Computed values

Q: What does DFT (PBE) give for LaRhGe3 (No. 107)?
A: The lattice parameter along the a axis is 4.461 angstrom, the length of lattice vector c is 10.15 angstrom, the density ρ is 7.554 g/cc, the avg. NN distance rNN is 2.604 angstrom and the closest atom–atom distance is 2.421 angstrom.
When it is measured, a = 4.419, c = 10.049 Å (body-centred tetragonal, non-centrosymmetric, 300 K, powder XRD).

Task: estimate the DFT (PBEsol) result for In4GaAs5 (Cm).
Answer: lattice parameter along the a axis 7.332 angstrom, length of lattice vector b 4.272 angstrom, length of lattice vector c 17.52 angstrom, density ρ 5.518 g/cc, avg. NN distance rNN 2.581 angstrom and In–neighbour distance averaged over the 4 closest atoms 2.624 angstrom

Task: estimate the DFT (PBEsol) result for TiNiSi2 (No. 59).
Answer: lattice parameter along the a axis 3.842 angstrom, length of lattice vector b 5.597 angstrom, length of lattice vector c 4.843 angstrom, density ρ 5.190 g/cc, avg. NN distance rNN 2.370 angstrom and closest atom–atom distance 2.294 angstrom

Q: What does DFT (r2SCAN) give for a substitutional arsenic impurity at the germanium site (next to 1 Ge and 3 Si) in ordered Si0.5Ge0.5 (No. 8) (1 in 18)?
A: The lattice parameter along the a axis is 13.01 angstrom, the length of lattice vector b is 3.918 angstrom, the length of lattice vector c is 5.557 angstrom, the mean dopant-site bond length (CN = 4) is 2.454 angstrom and the volumetric strain based on volume per atom is -0.166 %.

Q: What does DFT (r2SCAN) give for ordered Cd0.5Zn0.5S (No. 160)?
A: The lattice parameter along the a axis is 3.965 angstrom and the length of lattice vector c is 39.43 angstrom.

Task: estimate the DFT (PBEsol) result for a substitutional cobalt impurity at the chromium site in spinel CdCr2S4 (No. 227) (12.5% Co).
Answer: lattice parameter along the a axis 10.10 angstrom, mean dopant-site bond length (CN = 6) 2.276 angstrom and volumetric strain based on volume per atom -1.533 %

Q: What does DFT (PBEsol) give for NaBi3 (No. 194)?
A: The lattice parameter along the a axis is 6.954 angstrom and the length of lattice vector c is 5.592 angstrom.

Task: estimate the DFT (PBEsol) result for S substituting for P (site 1 of 4) in In5P4As (R3m) (8.33% S).
Answer: lattice parameter along the a axis 4.209 angstrom, length of lattice vector c 51.31 angstrom, mean dopant-site bond length (CN = 4) 2.638 angstrom and volumetric strain based on volume per atom 1.253 %

Q: What does DFT (PBEsol) give for CoNi3Pd4 (No. 166)?
A: The lattice parameter along the a axis is 5.310 angstrom and the length of lattice vector c is 12.54 angstrom.

Task: estimate the DFT (PBEsol) result for Hg substituting for Zn in Ba2ZnSb2 (C2/c) (1 in 6).
Answer: lattice parameter along the a axis 9.975 angstrom, length of lattice vector b 14.07 angstrom, length of lattice vector c 6.960 angstrom, mean dopant-site bond length (CN = 4) 2.883 angstrom and volumetric strain based on volume per atom 1.130 %

Q: What does DFT (PBEsol) give for YSc2InN4 (No. 160)?
A: The lattice parameter along the a axis is 3.282 angstrom, the length of lattice vector c is 31.64 angstrom, the density ρ is 5.903 g/cc, the avg. NN distance rNN is 2.287 angstrom and the In–neighbour distance averaged over the 6 closest atoms is 2.327 angstrom.

Q: What does DFT (PBEsol) give for W2MoSi6 (C222)?
A: The lattice parameter along the a axis is 4.579 angstrom, the length of lattice vector b is 7.941 angstrom and the length of lattice vector c is 6.597 angstrom.